Computed values

| crystal | space group | method | volume per atom [Å3/atom] | experiment |
|---|---|---|---|---|
| rhombohedral double perovskite MnNiLa2O6 | - | DFT (r2SCAN) | 11.5 | - |
| WHfC2 | R-3m, rhombohedral | DFT (PBE) | 11.4 | - |
| LuOs2Ge2 | I4/mmm | DFT (r2SCAN) | 17.4 | - |
| H2SeO4 | P212121 | r2SCAN+D4 | 11.0 | volume = 11.54 Å³/atom (diffraction) |